Calculations on Cs4ZnP2 [R-3m] with r²SCAN yield an average electron effective mass of 0.32 mₑ. With r²SCAN, we obtain for ScCu3AuSn [R3m] a formation energy from the elements of -0.3 eV per atom. Calculations on YTiMoIr2 [I-4m2] with GGA-PBEsol (remark: without LO-TO splitting) yield a maximum zone-center phonon frequency (no LO-TO splitting) of 294 cm⁻¹. Calculations on CaH2CdO2Cl2 [P3m1] with r²SCAN (remark: doubtful) yield a hole eff. mass (directional harmonic avg.) of 1.869 mₑ. With MACE-MPA-0 (machine-learned potential), we obtain for CdLuAlSe3Te [P1] an average volume per atom of 31 Å3/atom. Calculations on TiSiO4 [P2/c] with GGA-PBEsol yield a G_H of 132.2 GPa, a VRH-averaged elastic modulus E of 339.4 GPa, a Poisson's ratio from the Hill-averaged bulk and shear moduli of 0.284, a longitudinal wave velocity of the polycrystalline aggregate of 10.04 km s⁻¹ and a transverse acoustic velocity v_T in polycrystalline form of 5.517 km s⁻¹. With r²SCAN, we obtain for CrB3 [R-3m] an average volume per atom of 8 Å3/atom. With r²SCAN, we obtain for YIn2GaN4 [Pmm2] a lowest zone-centre optic mode frequency (negative when imaginary) of 94.13 cm⁻¹. With GGA-PBEsol, we obtain for BaZnO2 [Cmcm] (biaxially strained by -0.5% in the (001) plane) an average volume per atom of 15 Å3/atom. Experiment gives unstrained BaZnO2 (P3121) a volume of 16.84 Å³/atom (diffraction). Calculations on Li2SiSSe2 [Imm2] (lattice parameters set to Li2GeSSe2 values) with LC-ωPBE yield a theoretical direct band gap of 6.269 eV. Calculations on Mg2PdNi [P4/mmm] with AM05 yield a lowest zone-centre optic mode frequency (negative when imaginary) of 111.3 cm⁻¹. Calculations on RbYS2 [P63/mmc] with GGA-PBEsol yield a lowest zone-centre optic mode frequency (negative when imaginary) of 47.23 cm⁻¹, a lattice thermal conductivity (κ_xx + κ_yy + κ_zz)/3 at 300 K of 4.052 W/(m K), a lattice thermal conductivity perpendicular to the c axis at 300 K of 4.817 W/(m K), a c-axis κ_lat at 300 K of 2.522 W/(m K) and a mean phonon thermal conductivity κ_ph at 300 K, excluding phonon-isotope scattering of 4.093 W/(m K).